NaInHfBr6 (R3) was studied in r2SCAN+rVV10, where its calculated energy band gap equals 2.71 eV.

Within r²SCAN, RaAu (Cmcm) is found to have a calculated energy band gap of 0.00 eV.

Within HSE06, HgAs2O6 (P-31m) is found to have a calculated energy band gap of 2.64 eV.

NaLiZn2Bi2 (P-3m1) was studied in r²SCAN, where its calculated energy band gap equals 0.00 eV.

Within HSE06, Cs4MoO5 (I4) is found to have a calculated energy band gap of 4.36 eV.

Cu2ZnSnS4 (Pmn21) was studied in HSE06, where its calculated energy band gap equals 1.22 eV.

KNa2Sb (Fm-3m) was studied in HSE06, where its calculated energy band gap equals 1.41 eV. In experiments on it, the band gap is 1.0 eV (cubic, p-type photocathode).

Dy2Rh2CuBi2 (P-4m2) was studied in GGA-PBEsol (remark: 4f levels left out), where its calculated energy band gap equals 0.00 eV.

Within HSE06, suolunite (Ca2Si2O5(OH)2·H2O) (Fdd2) is found to have a calculated energy band gap of 7.07 eV.

BaMn2Bi2 (I4/mmm) was studied in HSE06, where its calculated energy band gap equals 0.73 eV.

ZnSi2As2 (I41/amd) was studied in HSE06, where its calculated energy band gap equals 0.27 eV.

Within HSE06, Rb3Sb2Br9 (P-3m1) is found to have a calculated energy band gap of 2.33 eV. Experimentally, Rb3Sb2Br9 (P-3m1) has an optical gap of 2.48 eV (at an unstated temperature).

Within HSE06, Cs3AgTe2 (Cmcm) is found to have a calculated energy band gap of 1.85 eV.

Within HSE06, NaCl-type CuBr is found to have a calculated energy band gap of 1.99 eV. When CuBr (cubic, F-43m) is measured, the band gap is 2.94 eV (300 K, direct).

Within HSE06, Ra2PdZrO6 (Fm-3m) is found to have a calculated energy band gap of 2.56 eV.

Within r2SCAN+rVV10, KNH2 (P21/m) is found to have a calculated energy band gap of 2.74 eV.

AlAsO4 (P3121) was studied in HSE06, where its calculated energy band gap equals 6.32 eV.

Within GGA-PBEsol, Th3Ti2N6 (I4/mmm) is found to have a calculated energy band gap of 0.00 eV.

LaYBr6 (R3) was studied in HSE06, where its calculated energy band gap equals 5.01 eV.

Dy3BiGe3S12 (R3c) was studied in r²SCAN (remark: 4f levels left out), where its calculated energy band gap equals 2.36 eV.

Within HSE06, MgSiF6 (R-3) is found to have a calculated energy band gap of 10.41 eV.

Within HSE06, NiSnS2Br2 (R-3m) is found to have a calculated energy band gap of 2.41 eV.

CaScAl4 (R-3m) was studied in r²SCAN, where its calculated energy band gap equals 0.00 eV.

NaInSe2 (I-42d) was studied in HSE06, where its calculated energy band gap equals 2.35 eV.